DFT results

DFT (LDA) gives hexagonal ZIS (P6₃mc) (remark: doubtful: the gap is so narrow that the bands may be crossed or inverted) a calculated min. direct gap of 0.110 eV. In experiments on it, the band gap is 2.4 eV (hexagonal, powder, UV-vis diffuse reflectance).
HISS+SOC gives the (010) surface of RbC (Pnma) (9.4 Å slab) a calculated min. direct gap of 3.589 eV.
DFT (LDA) predicts that In₂Ga₂P₃As (P3m1) (remark: doubtful: the gap is so narrow that the bands may be crossed or inverted) has a calculated min. direct gap of 0.063 eV.
DFT-PBEsol predicts that the (111) surface of Tl₂PtCl₆ (thallium hexachloroplatinate) (Fm3̄m) (22.4 Å slab) has a calculated min. direct gap of 1.511 eV.